First-principles data

When ReNa₂Cl₆ (R-3) is calculated with rVV10 (remark: not the ground state), the elastic constant C33 is 27.15 GPa, the elastic constant C44 is 7.85 GPa, the largest spin moment on one atom is 1.786 μB, the Poisson's ratio (Hill average) is 0.352, the longitudinal speed of sound in a polycrystal is 2.843 km/s and the transverse speed of sound in a polycrystal is 1.357 km/s. We ran LDA on FePd (R-3m) and found that its magnetic moment is 1.56 μB per atom. As measured, Fe0.5Pd0.5 (alloy, Fm-3m) has a saturation moment per atom of 1.586 μB. We ran PET-OMAD-S (machine-learned potential) on ordered Sc₀.₅Al₀.₅N (P3m1) and found that its volume is 12.3 Å³ per atom. When In4ClSe2S (Cm) is calculated with MACE-MPA-0 (machine-learned potential), the formation energy is -0.47 eV per atom. We ran PBEsol on HfMn (Pm-3m) (remark: without LO-TO splitting) and found that its highest zone-center phonon is 198 cm⁻¹. When CdPbO₂ (P4mm) (pressurized to 1 GPa) is calculated with LDA, the calculated smallest direct gap is 1.453 eV. When AlCNi3 (Pm-3m) is calculated with PBEsol, the density of states within about 0.2 eV of the Fermi level is 0.407 states/eV per atom. When HfSiO4 (Cmmm) (+1.2% biaxial strain in the (001) plane) is calculated with PBE, the lowest optical phonon at the zone centre (negative if imaginary) is 162.1 cm⁻¹. When K₄NaCrO₄ (Pmmn) is calculated with r2SCAN, the largest spin moment on one atom is 2.730 μB. We ran LDA on hcp Cd (pressurized to 2 GPa) (remark: without LO-TO splitting) and found that its highest zone-center phonon is 123 cm⁻¹. We ran SevenNet-0 (machine-learned potential) on ordered SrHf₀.₅Ti₀.₅O₃ (P4/mmm) and found that its formation energy is -3.28 eV per atom. When cubic ZrO₂ (Fm-3m) is calculated with r2SCAN, the formation energy is -3.75 eV per atom. In the lab, ZrO2 (baddeleyite, P21/c) shows a formation enthalpy of -1100.6 kJ/mol (298 K). When Ta₃SbO₁₀ (Pm) (+2.25% strain applied along the [010] axis) is calculated with PBE, the electron effective mass is 0.63 electron masses. When ZnI₂ (P4₂/nmc) is calculated with LDA, the volume is 34.1 Å³ per atom. When a nanosheet of CdI₂ is calculated with PET-OMat-S (machine-learned potential) (remark: without LO-TO splitting), the highest zone-center phonon is 137 cm⁻¹. We ran PET-OMat-S (machine-learned potential) on alpha-GeTe (R3m) (-0.8% biaxial strain in the (11-20) plane) (remark: without LO-TO splitting) and found that its highest zone-center phonon is 145 cm⁻¹. In the lab, unstrained GeTe (rhombohedral, R3m) shows a highest zone-centre phonon of 122 cm⁻¹ (A1 mode, Raman). When Sn2ZrTiO6 (P4mm) is calculated with revTPSS, the calculated smallest direct gap is 1.714 eV. When ordered Cd₂P₃I₀.₅Cl₀.₅ (C2) ((010) plane strained biaxially by +1.6%) is calculated with GLLB-SC, the hole mass (harmonic mean over directions) is 0.592 m_e. When PbTiO3 (R3m) is calculated with HSE06, the calculated band gap is 3.28 eV. We ran PBEsol on HfZr₅N₆ (P-6m2) and found that its volume is 11.7 Å³ per atom. We ran PBE on Pb2Ge3Si3 (Cm) (on the lattice of Sn2Ge3Si3) (remark: doubtful) and found that its density of states within about 0.2 eV of the Fermi level is 0.046 states/eV per atom. When Li₂O (Pn-3m) is calculated with LDA, the electron effective mass is 0.56 electron masses. We ran PBE on CsLiTeO₄ (I-4) and found that its hole mass (harmonic mean over directions) is 2.831 m_e, its shear modulus (Hill average) is 10.98 GPa, its Young's modulus (Hill average) is 28.43 GPa, its elastic constant C11 is 45.75 GPa and its elastic constant C12 is 15.97 GPa. When Ni₅AgSn₂ (Amm2) (pressurized to 5 GPa) is calculated with PBEsol, the density of states within about 0.2 eV of the Fermi level is 0.576 states/eV per atom.